Calculated properties

| Crystal | Space group | Case | Functional | Remark | Result | lab value |
|---|---|---|---|---|---|---|
| monoclinic yttrium oxide | C2/m | - | DFT-PBEsol | - | total energy with respect to the Ia-3 structure 30.33 meV per atom | - |
| tetragonal Pb2TiTaO6 | P4/mmm | uniaxial [100] strain of +0.5% | TPSS | doubtful | largest local magnetic moment (spin contribution) 0.440 μ_B | - |
| rhombohedral HfZrCN | R3m | biaxially strained by -3% in the (0001) plane | DFT-PBEsol | - | unit cell dimension a 3.144 Å; c-axis lattice parameter 16.20 Å; density 10.62 g/cm3; mean nearest-neighbor separation 2.249 Å; shortest center-to-vertex distance in the Hf coordination polyhedron 2.237 Å; distance from hafnium to the furthest atom in its first coordination sphere 2.252 Å | - |
| rhombohedral BaNi2V2O8 (barium nickel vanadate) | R-3 | - | DFT-r2SCAN | - | largest local magnetic moment (spin contribution) 1.640 μ_B | ordered moment = 1.55 μB (for Ni, 8 K, neutron powder diffraction) |
| CaZn2Sb2 | P-3m1 | -1.5% biaxial strain in the (0001) plane | DFT (LDA) | - | strain along the (0001) plane normal 1.185 % | - |
| tetragonal AgCuGa2Se4 | I-4 | - | SevenNet-l3i5 (machine-learned potential) | - | volume per atom 24.2 Å3/atom | - |
| monoclinic GaAl5Sb6 | Pm | shear strain of +3.38% between the [010] and [100] directions | DFT-PBEsol | - | calculated minimum direct band gap 0.685 eV | - |
| cubic Li2LaAl | Fm-3m | - | MACE-MPA-0 (machine-learned potential) | without LO-TO splitting | highest phonon wavenumber at q = 0 (without LO–TO splitting) 304 cm-1 | - |
| orthorhombic FePtNi6 | Cmcm | - | DFT-PBEsol | - | density of states N(E) averaged over approximately EF ± 0.4 eV 1.183 states/eV per atom; spin polarisation of the electronic states near the Fermi level -51.99 %; largest local magnetic moment (spin contribution) 2.866 μ_B | - |
| simple cubic germanium | - | - | MACE-MPA-0 (machine-learned potential) | - | Voigt–Reuss–Hill shear modulus 27.48 GPa; Young's modulus E in the Hill approximation 71.99 GPa; c11 150.3 GPa; c12 19.48 GPa; c44 13.99 GPa | Ge (Fd-3m): shear modulus = 55.3 GPa, Young's modulus = 131.6 GPa (isotropic aggregate from single-crystal elastic constants) |
| hexagonal CaPd5 | P6/mmm | - | DFT-r2SCAN | - | c33 241.9 GPa; c44 53.36 GPa; Poisson's ratio (Voigt–Reuss–Hill average) 0.317; speed of sound (longitudinal, polycrystalline) 4.758 km/s; transverse sound velocity vt of the polycrystalline aggregate 2.462 km/s; Debye characteristic temperature from elastic data 313.7 K | - |
| monoclinic GaAl2N3 | Pm | uniaxial [010] strain of -0.5% | DFT-PBE | - | distance from nitrogen to the furthest atom in its first coordination sphere 1.971 Å; avg. transverse strain εT 0.118 % | - |
| InCuO | Cmme | - | DFT-PBEsol | - | density of states N(E) averaged over approximately EF ± 0.4 eV 0.177 states/eV per atom | - |
| InAlO3 | P63/mmc | - | DFT-PBEsol | - | volume per atom 10.9 Å3/atom | - |
| GeSi5 | Imm2 | +1% uniaxial strain along [001] | GFN1-xTB (tight binding) | without LO-TO splitting | highest phonon wavenumber at q = 0 (without LO–TO splitting) 437 cm-1 | - |
| Sb2Se3 | Pnma | -1.5% uniaxial strain along [001], other dimensions held | PBE+D3(BJ) | - | reciprocal of the direction-averaged inverse hole effective mass 0.381 m₀; strain energy per atom 1.249 meV per atom; axial stress under uniaxial loading (tensile positive) -0.978 GPa | - |
| orthorhombic ordered GaP0.2As0.4Sb0.4 | Imm2 | - | DFT-PBE | - | volume per atom 25.5 Å3/atom | - |
| AlGaAsP | Pmm2 | +2.4% biaxial strain in the (010) plane | DFT-r2SCAN | - | me* 0.33 m₀ | - |
| MnBN2 | P-6m2 | - | DFT-r2SCAN | - | density of states at the Fermi level 0.163 states/eV per atom; average Fermi velocity 0.823 10⁵ m/s | - |
| trigonal ordered GaTe0.25Se0.75 | P3m1 | uniaxial [11-20] strain of -1.2% | PBE0@PBE | - | calculated minimum direct band gap 1.960 eV | - |
| InGaP2 | P3m1 | - | DFT-PBE | - | volume per atom 23.6 Å3/atom | - |
| B19 WIr | Pmma | shear strain of +1.12% between the [001] and [010] directions | DFT (LDA) | - | density of states N(E) averaged over approximately EF ± 0.2 eV 0.627 states/eV per atom; average Fermi velocity 5.731 10⁵ m/s | - |
| hexagonal Pt4GeHf | P-6m2 | - | PET-MAD-S 1.6 (machine-learned potential) | - | bulk modulus B 180 GPa | - |
| trigonal ordered W0.5Mo0.5S1.5Te0.5 | P3m1 | - | PBE+D3(BJ) | - | unit cell dimension a 3.233 Å; c-axis lattice parameter 25.09 Å; density 7.364 g/cm3; mean nearest-neighbor separation 2.462 Å; shortest center-to-vertex distance in the S coordination polyhedron 2.399 Å; distance from sulfur to the furthest atom in its first coordination sphere 2.424 Å | - |